Calculated properties

1. Al4As3P (R3m), ε_biax = +1.5% in the (0001) plane: PBEsol minimum optical phonon frequency ω_min at the Γ point (imaginary modes negative) 59.74 cm^-1, mean high-frequency relative permittivity 9.343, polarization-averaged long-wavelength refractive index 3.057
2. rutile GeO2, +2% strain applied along the [001] axis: rigid-ion Morse (force field) average volume per atom 9.5 Å3/atom; vs lab value: unstrained GeO2 (P42/mnm): volume = 9.20 Å³/atom (diffraction)
3. scandium gallium aluminum oxide (ScGa2AlO6) (Cm), at p = 2.5 GPa: LDA conduction-band effective mass 0.34 m_e
4. lanthanum aluminum oxide (LaAlO3) (Imma), ε_biax = +3.6% in the (001) plane: r2SCAN+D4 average volume per atom 11.4 Å3/atom; vs lab value: unstrained LaAlO3 (Pm-3m): volume = 11.11 Å³/atom (diffraction)
5. barium aluminum tantalum oxide (Ba2AlTaO6) (P4/mmm), ε_biax = +1% in the (001) plane: RPBE (remark: doubtful) conduction-band effective mass 0.44 m_e
6. In2Ga2PAs2Sb (Pmm2), -0.8% uniaxial strain along [001]: PBEsol+D3(BJ) average volume per atom 25.3 Å3/atom
7. In2SSe (Pmn21): SevenNet-0 (machine-learned potential) G_VRH 10.58 GPa, Young's modulus (Voigt–Reuss–Hill average) 27.68 GPa, ν_VRH 0.308, speed of sound (longitudinal, polycrystalline) 2.696 km s⁻¹, shear sound speed (polycrystalline) 1.419 km s⁻¹, θD from the mean sound velocity 157.6 K
8. tantalum oxide (Ta2O5) (Cm): HSE06@PBE calculated Eg (direct) 5.082 eV; vs lab value: Ta2O5 (Amm2): band gap = 4.0 eV (powder, diffuse reflectance)
9. tungsten molybdenum oxide (WMoO6) (P4/mmm): PBE (remark: doubtful) electronic DOS in a window of about ±0.2 eV centered on the Fermi energy 0.086 states/eV per atom
10. CuAu-ordered GaAlN2 (P-4m2): HSE06@PBE calculated energy gap 3.94 eV
11. CHf4N3 (I4/mmm), at p = 16 GPa: LAK electronic DOS in a window of about ±0.2 eV centered on the Fermi energy 0.230 states/eV per atom
12. GeO8Si2Sn (P3m1): MACE-MPA-0 (machine-learned potential) minimum optical phonon frequency ω_min at the Γ point (imaginary modes negative) -184.8 cm^-1
13. AlLiNbO6Sc (Pm): PBEsol average volume per atom 12.2 Å3/atom
14. Ga2GeTe4 (I-4m2): HSE06 calculated energy gap 0.00 eV
15. zinc-blende AlP (F-43m): revPBE average volume per atom 21.2 Å3/atom
16. C5Ge3Si5Sn3 (P3m1): rSCAN calculated energy gap 0.00 eV
17. lead zirconium titanium oxide (Pb2ZrTiO6) (P4/mmm): PBEsol (remark: without LO-TO splitting) maximum zone-center phonon frequency (no LO-TO splitting) 741 cm^-1
18. Ga2NP (P3m1), lattice fixed to that of Al2NP: PBEsol c44 50.56 GPa
19. AlCNTi (R3m): PET-MAD-S 1.6 (machine-learned potential) average volume per atom 9.3 Å3/atom
20. GeLi8O8Si (Amm2), +1.6% strain applied along the [010] axis: PBEsol maximum distance from Si to its first-shell neighbors 1.664 angstrom, mean transverse strain ε_trans -0.370 %
21. L12 MnPt3 (Pm-3m): r2SCAN magnetic moment per atom 1.16 μB per atom; vs lab value: saturation moment per atom = 1.01 μB (Cu3Au type, 0 K, ordered state)
22. hafnium zirconium chromium nitride (HfZrCr3N5) (Imm2), lattice fixed to that of HfZrTi3N5: rSCAN electronic DOS in a window of about ±0.2 eV centered on the Fermi energy 0.256 states/eV per atom, spin polarisation in the vicinity of the Fermi level 9.97 %, largest single-site spin moment (m_max) 3.044 μ_B
23. cadmium zinc telluride (CdZnTe2) (P-4m2): Stillinger-Weber (force field) K0 48 GPa
24. zirconium titanium nitride (Zr3TiN4) (P4/mmm), ε_biax = +0.75% in the (001) plane: PET-MAD-S 1.6 (machine-learned potential) minimum optical phonon frequency ω_min at the Γ point (imaginary modes negative) 120.5 cm^-1
25. indium lithium oxide (InLiO) (P4/mmm), ε_biax = -2.25% in the (001) plane: SevenNet-l3i5 (machine-learned potential) average volume per atom 12.9 Å3/atom
26. lead titanium niobium oxide (Pb2TiNbO6) (P4/mmm), shear strain of +4.5% between the [100] and [001] directions: LAK electronic DOS in a window of about ±0.2 eV centered on the Fermi energy 0.240 states/eV per atom
27. molybdenum sulfide (MoS2), two-dimensional (2D) nanosheet: LDA calculated Eg (direct) 1.880 eV
28. Heusler compound CrRu2Si: PBEsol (remark: not the ground state) average volume per atom 12.6 Å3/atom
29. HfVPtTe6 (P3m1), -0.75% biaxial strain in the (0001) plane: PBE+D3(BJ) magnetic moment per atom 0.16 μB per atom
30. Ge2Si3Sn (Imm2), ε_biax = +2.4% in the (001) plane: B3PW91 calculated energy gap 0.99 eV
31. tantalum nickel silicide (TaNiSi) (F-43m): LDA c44 88.53 GPa, ν_VRH 0.327, speed of sound (longitudinal, polycrystalline) 5.706 km s⁻¹, shear sound speed (polycrystalline) 2.895 km s⁻¹, θD from the mean sound velocity 397.2 K
32. TaTiB2 (R-3m): rSCAN (remark: doubtful: it includes the strain energy of another functional's geometry) heat of formation -0.60 eV per atom